Calculated properties

1. Tl2MgSiSe4 [C2/c]: r2SCAN+rVV10 formation energy from the elements -0.7 eV atom⁻¹
2. K2SeBr6 [P4/mnc]: r2SCAN+rVV10 formation energy from the elements -1.0 eV atom⁻¹
3. CsGaI₄ (cesium tetraiodogallate) [I4₁/a, #88]: r2SCAN+rVV10 formation energy from the elements -1.0 eV atom⁻¹
4. Mg2Zr2Se3S2 [P-3m1]: DFT-PBE formation energy from the elements -1.3 eV atom⁻¹
5. FeCaN [P4₂/mmc, #131]: DFT-r2SCAN formation energy from the elements -0.7 eV atom⁻¹
6. Ga3(AsO4)(PO4)2 [I-4]: DFT-r2SCAN formation energy from the elements -2.1 eV atom⁻¹
7. CrLiF₄ [Cmmm, #65]: r2SCAN+U formation energy from the elements -3.1 eV atom⁻¹
8. BaHI [P4/nmm]: rev-vdW-DF2 formation energy from the elements -1.3 eV atom⁻¹
9. NiTa₂H₂ [I4̄, #82]: DFT-r2SCAN formation energy from the elements -0.2 eV atom⁻¹
10. LiBeN [Pnma]: r2SCAN+rVV10 formation energy from the elements -1.0 eV atom⁻¹
11. AgLiSe [F4̄3m, #216]: DFT-r2SCAN formation energy from the elements -0.8 eV atom⁻¹
12. Pt₃Lu₅ [P6₃/mcm, #193]: DFT-r2SCAN formation energy from the elements -1.1 eV atom⁻¹
13. Mo3Re3Si2B [P-62m]: DFT-r2SCAN formation energy from the elements -0.3 eV atom⁻¹
14. ordered Zr₀.₅Ti₀.₅Cl₂ [P6̄m2, #187]: r2SCAN+D4 formation energy from the elements -1.9 eV atom⁻¹
15. NbB₂ (niobium diboride) [R3̄m, #166]: DFT-r2SCAN formation energy from the elements -0.7 eV atom⁻¹; vs expt.: NbB2 (P6/mmm): formation enthalpy -0.8673 eV/atom
16. CdLaO₂I [Cmc2₁, #36]: vdW-DF3-opt2 formation energy from the elements -2.1 eV atom⁻¹
17. In3AsTe3 [R3m]: r2SCAN+rVV10 formation energy from the elements -0.4 eV atom⁻¹
18. Rh2Ge3Te3 [R-3]: r2SCAN+rVV10 formation energy from the elements -0.4 eV atom⁻¹
19. CsBrO3 [R3m]: r2SCAN+rVV10 formation energy from the elements -0.8 eV atom⁻¹; vs expt.: formation enthalpy -374 kJ/mol (298 K)
20. Ba3Hf2SbO9 [P3m1]: DFT-r2SCAN formation energy from the elements -3.2 eV atom⁻¹
21. ordered ZnGeAs₀.₅P₁.₅ [Fmm2, #42]: r2SCAN+D4 formation energy from the elements -0.2 eV atom⁻¹
22. BiCdCa₂As [Cmc2₁, #36]: DFT-HSE06 formation energy from the elements -0.9 eV atom⁻¹
23. Li₂CN₂ (dilithium cyanamide) [P6₃/mmc, #194]: DFT-r2SCAN formation energy from the elements -0.8 eV atom⁻¹
24. CaHBr (calcium hydride bromide) [R3̄m, #166]: r2SCAN+rVV10 formation energy from the elements -1.4 eV atom⁻¹
25. Cu2ZnSnS4 [I-42m]: DFT-r2SCAN formation energy from the elements -0.6 eV atom⁻¹; vs expt.: Cu2ZnSnS4 (I-4): formation enthalpy -467.6 kJ/mol, or -0.6058 eV/atom
26. ordered Ga₀.₅Al₀.₅N [Pna2₁, #33]: DFT-r2SCAN formation energy from the elements -1.1 eV atom⁻¹
27. Pt₂MgLi [Fm3̄m, #225]: DFT-r2SCAN formation energy from the elements -0.7 eV atom⁻¹
28. BiSc₂Sb [R3̄m, #166]: DFT-r2SCAN formation energy from the elements -1.0 eV atom⁻¹
29. ordered Rb₀.₅Li₀.₅GeI₃ [R3, #146]: DFT-r2SCAN formation energy from the elements -0.8 eV atom⁻¹
30. Li₇C₃N₉ [P1̄, #2]: DFT-r2SCAN formation energy from the elements -0.6 eV atom⁻¹
31. CsPb2Nb3O10 [Pmc21]: DFT-r2SCAN formation energy from the elements -2.5 eV atom⁻¹
32. Ho2O3 [C2/m]: DFT-r2SCAN formation energy from the elements -3.9 eV atom⁻¹; vs expt.: Ho2O3 (Ia-3): formation enthalpy -1882 kJ/mol, or -3.9011 eV/atom (298 K)